Simulation summary

PBEsol run on Si(111) terminated with 2/3 CN and 1/3 N finished: grafting energy = 0.582 eV per site
r2SCAN run on Na10Li18Si7O28 [P1, triclinic] finished: magnetic moment = 0.0 μB per atom
golden rule with model ε(q) on k·p from HSE with spin-orbit coupling, exact exchange interpolated by composition run on GaInSb2 under −1.5% strain finished: log10 of the direct electron Auger coefficient Cn = -27.08 cm⁶/s
r2SCAN run on NbIrGe [Pnma, orthorhombic] finished: density = 12.71 g/cm³, energy above competing phases = -66 meV/atom, cohesive energy = 6.40 eV/atom, states at Fermi level = 0.20 per eV per atom
r2SCAN run on Ba2CdAs2 [Pmmn, orthorhombic] finished: magnetic moment = 0.0 μB per atom
r2SCAN+rVV10 run on CaAu2 [Imma, orthorhombic] finished: density = 10.94 g/cm³, cohesive energy = 4.00 eV/atom, states at Fermi level = 0.30 per eV per atom
PBEsol run on HfO2: polar orthorhombic HfO2 with 2 La and 2 H added, and 2 Hf and 1 O removed, in charge state −2, structure 44d59e finished: energy from the start = -3.69 eV
r2SCAN run on MgSiO3 [P-1] finished: volume = 11 Å³ per atom; vs lab value: MgSiO3 (Pbca): volume 10.42 Å³/atom (diffraction)
r2SCAN run on Pt2ZrSn [Fm-3m, cubic] finished: density = 13.63 g/cm³, cohesive energy = 5.89 eV/atom, states at Fermi level = 0.481 per eV per atom
PBEsol, harmonic run on TiSiSe [P4/nmm, tetragonal] finished: lowest optical phonon at Γ (negative if imaginary) by PBEsol = 137 cm⁻¹, highest phonon at Γ without the LO shift by PBEsol = 405 cm⁻¹, lowest phonon among the waves that double the cell (negative if imaginary) by PBEsol = 82 cm⁻¹, most imaginary phonon (negative, or 0 if there is none) by PBEsol = 0 cm⁻¹, top of the phonon spectrum by PBEsol = 457 cm⁻¹, mean phonon frequency by PBEsol = 244 cm⁻¹
r2SCAN run on Cd3In2O6 [C2/m, monoclinic] finished: density = 7.33 g/cm³, energy above competing phases = 75 meV/atom, cohesive energy = 3.74 eV/atom
r2SCAN+rVV10 run on PbSnTe2 [P4/nmm, tetragonal] finished: volume = 33 Å³ per atom